First-principles data

crystal; space group; case; theory; V/N [A^3/atom]; measured
rutile manganese(IV) oxide; -; -1.5% biaxial strain in the (100) plane; DFT (PBE); 9; unstrained MnO2 (P42/mnm): volume = 9.21 Å³/atom (diffraction)
Ag₅NS₄Cl₂; Amm2; -; MACE-MPA-0 (machine-learned potential); 21; -
Co6Pd; C2/m; -; MEAM (force field); 12; -
Zr2TaNbSi4; P2/m; -1% biaxial strain in the (100) plane; DFT (PBEsol); 18; -
SrV3O7; Pmmn; -; PBE+U; 15; volume = 13.38 Å³/atom (100 K, diffraction)
half-Heusler LuPtBi; -; -; r2SCAN meta-GGA; 24; -
LiSbSeTe; P3m1; -; DFT (PBE); 26; -
HfMoTi₂O₈; Cmmm; -; SevenNet-l3i5 (machine-learned potential); 12; -
TiTa; Cmmm; +2% biaxial strain in the (001) plane; EAM (force field); 18; -
beta-germanium(II) telluride; -; -; DFT (PBEsol); 26; volume = 27.27 Å³/atom (diffraction)
Cu₂CdSnO₄; C2/m; -1.5% biaxial strain in the (001) plane; r2SCAN meta-GGA; 14; -
InCu₇O₄; C2/m; -; MACE-MPA-0 (machine-learned potential); 14; -
Mn3FeSi4; R3; +1% uniaxial strain along [0001]; DFT (PBE); 11; -
MgCdZnO₃; P-3m1; +1% biaxial strain in the (11-20) plane; DFT (PBEsol); 11; -
WMo2N3; Cmc21; at 2.5 GPa; PET-MAD-S 1.6 (machine-learned potential); 10; -
TiNbGe2; Cmmm; -; MACE-MPA-0 (machine-learned potential); 17; -
AuSbO₂; P3m1; -; DFT (PBEsol); 16; -
Cu₂CdSnSe₄ (copper cadmium tin selenide); P-3m1; at 5 GPa; SevenNet-l3i5 (machine-learned potential); 25; Cu2CdSnSe4 (I-42m) at ambient pressure: volume = 24.26 Å³/atom (diffraction)
KNaGeAs₂; Ima2; -; PET-OMat-S (machine-learned potential); 29; -
Fe2CoNi; P2/m; +1% uniaxial strain along [010]; DFT (PBEsol); 11; -
W (wolfram); -; -2% biaxial strain in the (001) plane; DFT (PBE); 16; unstrained W (Im-3m): volume = 15.85 Å³/atom (298 K, diffraction)
TaVO5; P21/m; -3% uniaxial strain along [100]; PET-OMat-S (machine-learned potential); 13; unstrained TaVO5 (Pnma): volume = 16.19 Å³/atom (diffraction)
CoNiSi; F-43m; -; MACE-MPA-0 (machine-learned potential); 13; -
Nb₂Mo; Fmmm; -; PET-OMAD-S (machine-learned potential); 17; -